Calculated properties

* BiTaO4 (space group Cmcm): rSCAN calculated E_g^dir 3.197 eV [observed: BiTaO4 (P-1): band gap 3.06 eV (powder, UV-vis diffuse reflectance)]
* Zn3CdSe4 (space group Pm): PBE0@PBE calculated E_g^dir 2.794 eV [observed: Zn3CdSe4 (alloy, F-43m): band gap 2.46 eV (film, 15 K, photoluminescence)]
* Zn4S3Se (space group P3m1): LDA+U calculated E_g^dir 1.682 eV
* SnTiBa2O6 (space group Amm2), [001] axis strained uniaxially by +0.8%: HSEsol calculated E_g^dir 4.133 eV
* Si3Ge2Sn (space group P3m1), under biaxial strain of +0.5% in the (0001) plane: B3LYP calculated E_g^dir 1.377 eV
* Al4PAs2Sb (space group Pmm2): GW (G0W0@PBE) calculated E_g^dir 1.420 eV
* B3PSb2 (space group P3m1): DFT (PBE) calculated E_g^dir 0.970 eV
* NbBiLi2O6 (space group R-3): hybrid DFT (HSE06) calculated E_g^dir 3.112 eV
* β-quartz silicon dioxide: AM05 calculated E_g^dir 5.822 eV [observed: SiO2 (P42/mnm): optical gap 8.75 eV (single crystal, 290 K, optical absorption threshold)]
* GaAlIn2O6 (space group R3), biaxially strained by +2% in the (0001) plane, cell otherwise fixed: HSE06@PBE calculated E_g^dir 3.464 eV
* Al2AsSb (space group R3m), -2% biaxial strain in the (11-20) plane: PBEsol+D3(BJ) calculated E_g^dir 0.484 eV
* SnGa4Se7 (space group Pc), +1% uniaxial strain along [001]: HSE06@PBE calculated E_g^dir 2.592 eV [observed: unstrained SnGa4Se7 (Pc): band gap 2.55 eV]
* SnSi7C8 (space group Pm): HSE06@PBE calculated E_g^dir 2.512 eV
* Ti2ZrHfO8 (space group Pmm2), [001], [010] shear strain component = +4.5%: hybrid DFT (HSE06) calculated E_g^dir 3.777 eV
* HfSiO4 (hafnium orthosilicate) (space group I41md), with the lattice vectors of HfTiO4: GLLB-SC calculated E_g^dir 5.725 eV
* melilite-type distrontium magnesium disilicate: HSE03 calculated E_g^dir 6.341 eV
* TiZrS4 (space group P-4m2): AM05 calculated E_g^dir 0.290 eV
* zinc-blende aluminium phosphide (space group F-43m): GW (G0W0@LDA) calculated E_g^dir 3.821 eV [observed: smallest direct gap 3.63 eV (zincblende, 4 K, optical)]
* Cs2HgI4 (cesium tetraiodomercurate(II)) (space group P21): HSE06@PBE calculated E_g^dir 2.948 eV
* In2PAs (space group P3m1): hybrid DFT (HSE06) calculated E_g^dir 0.396 eV
* ideal β-cristobalite germanium oxide: HSE06@PBE calculated E_g^dir 4.377 eV [observed: GeO2 (rutile, P42/mnm): band gap 4.68 eV (10 K, optical absorption)]
* Al3PAsSb (space group P3m1): RPBE calculated E_g^dir 0.625 eV
* AsNbO4 (space group Pna21), [001] axis strained uniaxially by +2.4%: revPBE calculated E_g^dir 2.648 eV
* TiGe2O6 (space group C2): PBE0 calculated E_g^dir 6.889 eV